Simulation summary

1. rubidium monoxide, (10-10) thin film, about 14 Å thick, with Cs for the outermost Rb: r2SCAN theoretical Eg^dir 0.505 eV
2. 1T-hafnium diselenide, 2D sheet, 1 layer: PBE0@PBE theoretical Eg^dir 3.140 eV [lab value: bulk HfSe2 (1T, P-3m1): smallest direct gap 2.02 eV (reflectivity)]
3. ordered CdS0.5Se0.5 (Pmmn, #59): HSE06 theoretical Eg^dir 0.782 eV
4. Rb2TeAt6 (I4/m), (101) surface, 13.5 Å film: PBEsol theoretical Eg^dir 1.152 eV